According to PET-OMAD-S (machine-learned potential), ScTa2NbRe2 [Cm] has a G_VRH of 63.70 GPa, a Young's modulus E in the Hill approximation of 172.6 GPa, a highest Γ-point phonon frequency of the simulation cell of 310.6 cm⁻¹ and a mixing energy relative to ScNb3Re2 and ScTa3Re2 in the Cm structure of 7.138 meV per atom.

According to r2SCAN meta-GGA, ordered Cs0.5Rb0.5Br [P4/mmm] has a G_VRH of 9.35 GPa, a Young's modulus E in the Hill approximation of 23.53 GPa, an elastic constant C11 of 33.61 GPa, an elastic constant C12 of 7.13 GPa, an elastic constant C13 of 7.55 GPa and an elastic constant C33 of 34.21 GPa.

At the PET-OMat-S (machine-learned potential) level, Al5As2GaPSb3 [Pm] shows a G_VRH of 33.08 GPa, a Young's modulus E in the Hill approximation of 83.23 GPa, a highest Γ-point phonon frequency of the simulation cell of 374.1 cm⁻¹ and a mixing energy relative to GaAl5PAs5 and GaAl5PSb5 in the Pm structure of 23.83 meV per atom.

According to SevenNet-l3i5 (machine-learned potential), Se2SiO6 [P21/c] has a G_VRH of 28.89 GPa, a Young's modulus E in the Hill approximation of 71.70 GPa, a Poisson's ratio from the Hill-averaged bulk and shear moduli of 0.241, a polycrystalline longitudinal elastic wave velocity v_l of 4.737 km s⁻¹, an isotropic aggregate V_S of 2.767 km s⁻¹ and a Debye temperature Θ_D from the average sound velocity of 381.0 K.

At the DFT (PBE) level, ordered SnSe1.75S0.25 [R3m] shows a G_VRH of 19.64 GPa, a Young's modulus E in the Hill approximation of 48.75 GPa, a highest Γ-point phonon frequency of the simulation cell of 267.0 cm⁻¹, a mixing energy relative to SnS2 and SnSe2 in the Fd-3m structure of 2.176 meV per atom, a Poisson's ratio from the Hill-averaged bulk and shear moduli of 0.241 and a polycrystalline longitudinal elastic wave velocity v_l of 3.298 km s⁻¹.

According to r2SCAN meta-GGA, zincblende Si0.5Ge0.5 has a G_VRH of 65.52 GPa, a Young's modulus E in the Hill approximation of 156.6 GPa, a Poisson's ratio from the Hill-averaged bulk and shear moduli of 0.195, a polycrystalline longitudinal elastic wave velocity v_l of 6.641 km s⁻¹, an isotropic aggregate V_S of 4.088 km s⁻¹ and a Debye temperature Θ_D from the average sound velocity of 484.2 K.

According to MACE-MPA-0 (machine-learned potential), CdHgS4Zn2 [R3m] has a G_VRH of 21.54 GPa, a Young's modulus E in the Hill approximation of 57.37 GPa, an elastic constant C11 of 88.89 GPa, an elastic constant C12 of 39.94 GPa, an elastic constant C13 of 36.36 GPa and an elastic constant C33 of 110.5 GPa.

At the PET-MAD-S 1.6 (machine-learned potential) level, In2Al5AsSb6 [Cm] shows a G_VRH of 26.08 GPa, a Young's modulus E in the Hill approximation of 66.66 GPa, a Poisson's ratio from the Hill-averaged bulk and shear moduli of 0.278, an empirical Vickers hardness estimate of 3.938 GPa, a polycrystalline longitudinal elastic wave velocity v_l of 4.273 km s⁻¹ and an isotropic aggregate V_S of 2.369 km s⁻¹.

At the DFT (PBEsol) level, Si3GeSn2 [Imm2] shows a G_VRH of 42.01 GPa, a Young's modulus E in the Hill approximation of 104.3 GPa, a Poisson's ratio from the Hill-averaged bulk and shear moduli of 0.241, an empirical Vickers hardness estimate of 6.344 GPa, a polycrystalline longitudinal elastic wave velocity v_l of 5.298 km s⁻¹ and an isotropic aggregate V_S of 3.095 km s⁻¹.

According to SevenNet-0 (machine-learned potential), Al2Bi2O7Rb2 [P-3m1] has a G_VRH of 13.43 GPa, a Young's modulus E in the Hill approximation of 35.88 GPa, an elastic constant C11 of 95.17 GPa, an elastic constant C12 of 40.85 GPa, an elastic constant C13 of 9.27 GPa and an elastic constant C33 of 48.95 GPa.

According to MACE-MPA-0 (machine-learned potential), Al2Co3Ta [Pmma] has a G_VRH of 71.49 GPa, a Young's modulus E in the Hill approximation of 192.2 GPa and a highest Γ-point phonon frequency of the simulation cell of 345.9 cm⁻¹.

At the rev-vdW-DF2 level, CuF8In2Li [C2/m] (remark: doubtful) shows a G_VRH of 15.78 GPa, a Young's modulus E in the Hill approximation of 42.83 GPa, a highest Γ-point phonon frequency of the simulation cell of 432.5 cm⁻¹, a Poisson's ratio from the Hill-averaged bulk and shear moduli of 0.357, a polycrystalline longitudinal elastic wave velocity v_l of 3.908 km s⁻¹ and an isotropic aggregate V_S of 1.841 km s⁻¹.

According to DFT (PBE), AlAs has a G_VRH of 40.69 GPa, a Young's modulus E in the Hill approximation of 101.5 GPa, an elastic constant C11 of 104.5 GPa, an elastic constant C12 of 47.94 GPa, an elastic constant C44 of 51.91 GPa and a Poisson's ratio from the Hill-averaged bulk and shear moduli of 0.247. Experimentally, it has a shear modulus of 42.4 GPa, a Young's modulus of 116 GPa, a C11 of 119.3 GPa (zinc blende, 300 K), a C12 of 57 GPa (zincblende, 298 K), a C44 of 57.2 GPa (zinc blende, 300 K) and a Poisson's ratio of 0.3 (zincblende).

At the PET-MAD-S 1.6 (machine-learned potential) level, CGeSn14 [F-43m] shows a G_VRH of 19.58 GPa, a Young's modulus E in the Hill approximation of 51.20 GPa, a highest Γ-point phonon frequency of the simulation cell of 412.3 cm⁻¹, a mixing energy relative to GeSn7 and CSn7 in the P-43m structure of 15.61 meV per atom, a Poisson's ratio from the Hill-averaged bulk and shear moduli of 0.307 and an empirical Vickers hardness estimate of 2.956 GPa.

At the MACE-MPA-0 (machine-learned potential) level, β-CSi shows a G_VRH of 159.0 GPa, a Young's modulus E in the Hill approximation of 383.5 GPa, an alloy formation energy referenced to the Fd-3m phases of silicon and carbon of -277.9 meV per atom, a Poisson's ratio from the Hill-averaged bulk and shear moduli of 0.206, a polycrystalline longitudinal elastic wave velocity v_l of 11.66 km s⁻¹ and an isotropic aggregate V_S of 7.099 km s⁻¹. As measured, it has a shear modulus of 192 GPa (zinc blende (3C, beta), quoted earlier experiment), a Young's modulus of 430 GPa (β, cubic), a Poisson's ratio of 0.17 (3C, 298 K, isotropic aggregate average from single-crystal elastic constants) and a longitudinal speed of sound of 11.2 km/s (cubic). As measured, CSi (phase not stated) has a transverse speed of sound of 7220 m/s (ceramic, sintered plate, average of nine points, ultrasonic pulse-echo).

At the DFT (PBEsol) level, ordered Sc0.75In0.25N [Pm-3m] shows a G_VRH of 140.1 GPa, a Young's modulus E in the Hill approximation of 341.9 GPa, a mixing energy relative to ScN and InN in the Fm-3m structure of 57.84 meV per atom, a Poisson's ratio from the Hill-averaged bulk and shear moduli of 0.220, a polycrystalline longitudinal elastic wave velocity v_l of 8.424 km s⁻¹ and an isotropic aggregate V_S of 5.046 km s⁻¹.

At the DFT (PBE) level, As4CdGe2Mg [I-4] shows a G_VRH of 25.75 GPa, a Young's modulus E in the Hill approximation of 66.26 GPa, a highest Γ-point phonon frequency of the simulation cell of 278.3 cm⁻¹, a mixing energy relative to CdGeAs2 and MgGeAs2 in the I-42d structure of -0.356 meV per atom, a Poisson's ratio from the Hill-averaged bulk and shear moduli of 0.287 and a polycrystalline longitudinal elastic wave velocity v_l of 4.299 km s⁻¹.

According to SevenNet-0 (machine-learned potential), Al3In2Mg3O12Sc [Cm] has a G_VRH of 60.90 GPa, a Young's modulus E in the Hill approximation of 161.4 GPa, a highest Γ-point phonon frequency of the simulation cell of 676.0 cm⁻¹, a mixing energy relative to InAlMgO4 and ScAlMgO4 in the R3m structure of 8.144 meV per atom, a Poisson's ratio from the Hill-averaged bulk and shear moduli of 0.326 and a polycrystalline longitudinal elastic wave velocity v_l of 7.400 km s⁻¹.

At the DFT (PBE) level, AlAs2GaIn2P2 [Pmm2] shows a G_VRH of 34.96 GPa, a Young's modulus E in the Hill approximation of 88.30 GPa, a mixing energy relative to In2GaAlAs4 and In2GaAlP4 in the Pmm2 structure of 7.549 meV per atom, a Poisson's ratio from the Hill-averaged bulk and shear moduli of 0.263, an empirical Vickers hardness estimate of 5.279 GPa and a polycrystalline longitudinal elastic wave velocity v_l of 4.924 km s⁻¹.

At the MACE-MPA-0 (machine-learned potential) level, Bi2Pt [I4/mmm] shows a G_VRH of 8.54 GPa, a Young's modulus E in the Hill approximation of 24.02 GPa, an elastic constant C11 of 79.60 GPa, an elastic constant C12 of 56.65 GPa, an elastic constant C13 of 26.40 GPa and an elastic constant C33 of 42.66 GPa.

According to SevenNet-0 (machine-learned potential), AsO4V [Cmcm] has a G_VRH of 36.80 GPa, a Young's modulus E in the Hill approximation of 95.38 GPa and a highest Γ-point phonon frequency of the simulation cell of 786.1 cm⁻¹.

At the PET-OMat-S (machine-learned potential) level, Mn4Sb3As [P-6m2] shows a G_VRH of 38.00 GPa, a Young's modulus E in the Hill approximation of 93.89 GPa, a highest Γ-point phonon frequency of the simulation cell of 238.0 cm⁻¹, a Poisson's ratio from the Hill-averaged bulk and shear moduli of 0.235, a polycrystalline longitudinal elastic wave velocity v_l of 3.914 km s⁻¹ and an isotropic aggregate V_S of 2.303 km s⁻¹.

At the DFT-LDA level, CdPbSeTe [R3m] shows a G_VRH of 23.54 GPa, a Young's modulus E in the Hill approximation of 62.54 GPa, an elastic constant C11 of 91.14 GPa, an elastic constant C12 of 44.02 GPa, an elastic constant C13 of 48.74 GPa and an elastic constant C33 of 81.74 GPa.

At the PET-OMAD-S (machine-learned potential) level, ordered Na0.75Li0.25H [Pm-3m] shows a G_VRH of 18.80 GPa, a Young's modulus E in the Hill approximation of 44.56 GPa and a highest Γ-point phonon frequency of the simulation cell of 897.0 cm⁻¹.

According to RPBE, AsIn (remark: doubtful: the k-mesh, or the interpolation on it, may be too coarse) has a G_VRH of 18.91 GPa, a Young's modulus E in the Hill approximation of 49.62 GPa, an elastic constant C11 of 61.91 GPa, an elastic constant C12 of 35.07 GPa, an elastic constant C44 of 23.79 GPa and a Poisson's ratio from the Hill-averaged bulk and shear moduli of 0.312. In experiments on it, the shear modulus is 29.5 GPa (isotropic average of measured elastic constants), the Young's modulus is 74 GPa, the C11 is 83.29 GPa (zincblende, 298 K, n-type, ultrasound), the C12 is 45.26 GPa (zinc blende, 300 K), the C44 is 39.6 GPa (single crystal, 298 K, adiabatic) and the Poisson's ratio is 0.3.

According to PBE+D3(BJ), W2S3Te [Pmn21] has a G_VRH of 45.70 GPa, a Young's modulus E in the Hill approximation of 109.2 GPa, a Poisson's ratio from the Hill-averaged bulk and shear moduli of 0.195 and a hole eff. mass (directional harmonic avg.) of 0.826 m_0.

At the SevenNet-0 (machine-learned potential) level, Na5Li3HfO6 [R3] shows a G_VRH of 35.21 GPa, a Young's modulus E in the Hill approximation of 89.18 GPa, a highest Γ-point phonon frequency of the simulation cell of 625.7 cm⁻¹, a Poisson's ratio from the Hill-averaged bulk and shear moduli of 0.266, a polycrystalline longitudinal elastic wave velocity v_l of 5.456 km s⁻¹ and an isotropic aggregate V_S of 3.079 km s⁻¹.

According to MACE-MPA-0 (machine-learned potential), Ge3H4SnV4 [P-6m2] (remark: doubtful: it relaxed to a cell whose proportions differ from the given one's by over 8%) has a G_VRH of 57.41 GPa, a Young's modulus E in the Hill approximation of 149.1 GPa, an elastic constant C11 of 190.8 GPa, an elastic constant C12 of 70.09 GPa, an elastic constant C13 of 104.5 GPa and an elastic constant C33 of 174.4 GPa.

According to DFT (PBE), AgLi2NbS4 [P-42m] has a G_VRH of 8.06 GPa, a Young's modulus E in the Hill approximation of 20.28 GPa, a highest Γ-point phonon frequency of the simulation cell of 447.6 cm⁻¹, a Poisson's ratio from the Hill-averaged bulk and shear moduli of 0.259, a polycrystalline longitudinal elastic wave velocity v_l of 3.127 km s⁻¹ and an isotropic aggregate V_S of 1.784 km s⁻¹.

According to MACE-MPA-0 (machine-learned potential), CGe3PbSi2Sn [Pm] has a G_VRH of 24.72 GPa, a Young's modulus E in the Hill approximation of 65.50 GPa, a highest Γ-point phonon frequency of the simulation cell of 533.4 cm⁻¹, a mixing energy relative to SnSi3CGe3 and SnPb3CGe3 in the Amm2 structure of 9.563 meV per atom, a Poisson's ratio from the Hill-averaged bulk and shear moduli of 0.325 and a polycrystalline longitudinal elastic wave velocity v_l of 4.113 km s⁻¹.

At the MACE-MPA-0+D3(BJ) (machine-learned potential) level, IrK4O4 [I4/m] shows a G_VRH of 13.71 GPa, a Young's modulus E in the Hill approximation of 36.61 GPa, an elastic constant C11 of 63.91 GPa, an elastic constant C12 of 22.28 GPa, an elastic constant C13 of 18.64 GPa and an elastic constant C33 of 88.17 GPa.

At the DFT-LDA level, PbTe2Zn [P6_3mc] shows a G_VRH of 11.35 GPa, a Young's modulus E in the Hill approximation of 29.80 GPa, an elastic constant C11 of 61.99 GPa, an elastic constant C12 of 22.69 GPa and an elastic constant C13 of 12.26 GPa.